intermetallic MnFe₇ (Im3̄m) / HSE06 hybrid DFT / magnetization M 2.98 Bohr magnetons per atom
calcium vanadium oxide CaV₄O₁₀ (Pmm2), ferromagnetic (100) planes stacked antiferromagnetically / vdW-DF2 / magnetization M 0.07 Bohr magnetons per atom
CuNpAsO (P4/nmm) / DFT-LDA / magnetization M 0.77 Bohr magnetons per atom
zinc manganese titanium oxide ZnMn₂TiO₆ (R3), +0.75% (0001) biaxial strain / rMS-RPBEl / magnetization M 0.20 Bohr magnetons per atom
iron palladium arsenide FePdAs (P4/nmm) / HSE06 hybrid DFT / magnetization M 1.08 Bohr magnetons per atom
intermetallic CrRuFeGa (F4̄3m), with the lattice vectors of CrRuFeAl / DFT (PBEsol) / magnetization M 0.26 Bohr magnetons per atom
intermetallic Fe₂Pd (P3̄m1), with the lattice vectors of Fe₂Ni / WC / magnetization M 1.82 Bohr magnetons per atom
CoFe2Si (Fm-3m) / r2SCAN meta-GGA / magnetization M 1.64 Bohr magnetons per atom [measured: saturation moment per atom = 1.3 μB (polycrystal, 1.8 K, SQUID saturation magnetization)]
manganese aluminum titanium oxide MnAl₂TiO₆ (R3), +1% (0001) biaxial strain / r2SCAN+rVV10 (remark: not the ground state) / magnetization M 0.50 Bohr magnetons per atom
chromium platinum gold phosphide CrPt₄AuP (P4/mmm) / AM05 / magnetization M 0.54 Bohr magnetons per atom
Fe5GaIn2 (P4/mmm), at 5 GPa / GAM / magnetization M 1.61 Bohr magnetons per atom
NaLi2CrO4 (I-42m) / DFT (PBEsol) / magnetization M 0.12 Bohr magnetons per atom
intermetallic HfV (Pm3̄m), collinear uudd ordering / OFR2 / magnetization M 0.00 Bohr magnetons per atom
intermetallic MnNi₆Zn (P6̄m2), -2.4% strain applied along the [11̄00] axis / OFR2 / magnetization M 0.78 Bohr magnetons per atom
Ce2O2S (P-3m1), +3% biaxial strain in the (0001) plane / optB86b-vdW+U / magnetization M 0.40 Bohr magnetons per atom
intermetallic Nb₅CrMn₄ (P4/mmm), -4.5% biaxial strain parallel to (001), zero out-of-plane strain / DFT (PBEsol) / magnetization M 0.00 Bohr magnetons per atom
chromium nickel arsenide CrNi₃As₂ (Ibam), with the lattice vectors of CrPd₃As₂ / r2SCAN meta-GGA / magnetization M 0.66 Bohr magnetons per atom
KNiGaF6 (P312), spins parallel / DFT-LDA / magnetization M 0.22 Bohr magnetons per atom
Ti2PtAl3 (P63/mmc), +2% biaxial strain in the (0001) plane / DFT (PBEsol) (remark: doubtful) / magnetization M 0.14 Bohr magnetons per atom
intermetallic TaFe₃ (Fm3̄m) / OFR2 / magnetization M 1.26 Bohr magnetons per atom
MnFe6Ni (Pmm2) / r2SCAN meta-GGA / magnetization M 2.57 Bohr magnetons per atom
sodium nickel tin oxide Na₂NiSnO₄ (P2/m), parallel (FM) spin order / r2SCAN meta-GGA / magnetization M 0.25 Bohr magnetons per atom
iridium indium bismuth oxide IrIn₂BiO₈ (Cmmm) / TPSS / magnetization M 0.00 Bohr magnetons per atom
intermetallic Rh₆NiPt (Cmmm) / HSE06 hybrid DFT / magnetization M 0.45 Bohr magnetons per atom